Calculated properties

Calculations on L12 Pt3Cr in Pm-3m with DFT-PBEsol yield a total magnetic moment per atom of 0.66 Bohr magnetons per atom. Experiment gives it a saturation moment per atom of 0.545 μB (Cu3Au type, 0 K, ordered state).
With DFT-r2SCAN, we obtain for CdSiN2 in I-4m2 a crystallographic density Dx of 3.645 g cm⁻³, a mean nearest-neighbour distance of 1.748 Å, a lattice parameter a of 3.683 Å, a unit-cell parameter c of 11.32 Å and a mean Si-site bond distance (CN = 2) of 1.591 Å.
With DFT-PBEsol, we obtain for CdPbSe2 in Pmc21 an average volume per atom of 31.7 A^3/atom.
Calculations on ordered Sn0.3Si0.7 in I-4m2 (-1.5% biaxial strain in the (001) plane) with DFT-PBEsol yield an average volume per atom of 23.4 A^3/atom.
Calculations on NiCo2Si3P6 in C2 (at 8 GPa) with DFT-HSE06 (remark: doubtful: the cells may differ in a second way, such as a distortion that only some of them made, so their differences needn't come from the stated change) yield a lowest zone-center optical phonon frequency (negative if imaginary) of 68.01 cm⁻¹.
Calculations on AlZn2AgS2O2 in Fmm2 with DFT (LDA) yield a ΔHf of -1.32 eV atom⁻¹.
With DFT-PBEsol, we obtain for Co3PtN in Pm-3m (+1% biaxial strain in the (001) plane) (remark: without LO-TO splitting) a highest phonon wavenumber at q = 0 (without LO–TO splitting) of 610 cm⁻¹.
With PET-OMat-S (machine-learned potential), we obtain for In5CuCa in P4/mmm a Hill shear modulus of 14.49 GPa, a Hill Young's modulus EH of 38.43 GPa, a C11 of 56.03 GPa, a C12 of 25.18 GPa, a C13 of 27.71 GPa and a C33 of 58.05 GPa.
Calculations on AlHg2NaS4 in I-42m with DFT-r2SCAN yield a mh* (harmonic average over directions) of 0.652 m_0.
With PBEsol+SOC, we obtain for Al3CuTi2 in R-3m (+1.5% biaxial strain in the (11-20) plane) a total magnetic moment per atom of 0.09 Bohr magnetons per atom.
Calculations on InCuCaBa in R3m with DFT-r2SCAN yield an electronic density of states near the Fermi level (within about 0.2 eV) of 0.694 states/eV per atom, an average electron speed at the Fermi level of 3.642 10⁵ m/s, a Drude ħω_p (rms average over x, y and z) of 2.985 eV, a Drude plasma frequency for light polarized in the basal plane of 3.115 eV, a ħω_p,c of 2.705 eV and a direction-averaged ρλ of 26.68 10⁻¹⁶ Ω m².
With rVV10, we obtain for Ge3Sn2S5Se5 in P3m1 (remark: without LO-TO splitting) a highest phonon wavenumber at q = 0 (without LO–TO splitting) of 333 cm⁻¹.
Calculations on M'-TaGdO4 (-1% biaxial strain in the (001) plane) with DFT-PBEsol yield a lowest zone-center optical phonon frequency (negative if imaginary) of 108.8 cm⁻¹.
With DFT-r2SCAN, we obtain for Cu7P in Fm-3m a lattice parameter a of 7.185 Å, a crystallographic density Dx of 8.521 g cm⁻³ and a mean nearest-neighbour distance of 2.540 Å.
Calculations on V2Mn3O8 in P-1 with vdW-DF-cx yield a mh* (harmonic average over directions) of 1.562 m_0 and a largest single-site spin moment (m_max) of 4.448 μ_B. In experiments on V2Mn3O8 (Cmce), the ordered moment is 3.9 μB (for Mn, 3.04 K, neutron powder diffraction).
With vdW-DF2, we obtain for AgNO3 in R-3c a ΔHf of -0.32 eV atom⁻¹. When AgNO3 (Pbca) is measured, the formation enthalpy is -124 kJ/mol (298 K).
Calculations on Sr2Ni3P4 in P-4m2 with PET-OMat-S (machine-learned potential) yield a ΔHf of -0.74 eV atom⁻¹.
Calculations on PbTl2Br2I2 in C2/m with DFT-HSE06 yield a crystallographic density Dx of 5.998 g cm⁻³, a mean nearest-neighbour distance of 3.196 Å, a lattice parameter a of 17.04 Å, a lattice constant b of 4.489 Å, a unit-cell parameter c of 8.095 Å and a β (conventional cell) of 112.9 °.
With DFT (LDA), we obtain for ordered Sb2Te2Se0.5S0.5 in P2/m a ΔHf of -0.19 eV atom⁻¹.
Calculations on ordered InP0.4As0.4Sb0.2 in Cm (+1.6% uniaxial strain along [100]) with DFT-PBEsol yield an E_strained − E_unstrained of 1.905 meV per atom and a σ (uniaxial, tension positive) of 1.358 GPa.
Calculations on PbGe4SiN8 in R3m with DFT-PBEsol yield a B0 of 213 GPa.
Calculations on AgLuFr2Br6 in Fm-3m with r2SCAN+D3(BJ)-ATM yield an average volume per atom of 34.7 A^3/atom.
With PET-OMAD-S (machine-learned potential), we obtain for ordered Hf0.5Zr0.5O2 in P2/c an average volume per atom of 14.0 A^3/atom.
Calculations on ordered In0.8Ga0.2N in R-3m with DFT-PBEsol (remark: without LO-TO splitting) yield a highest phonon wavenumber at q = 0 (without LO–TO splitting) of 559 cm⁻¹.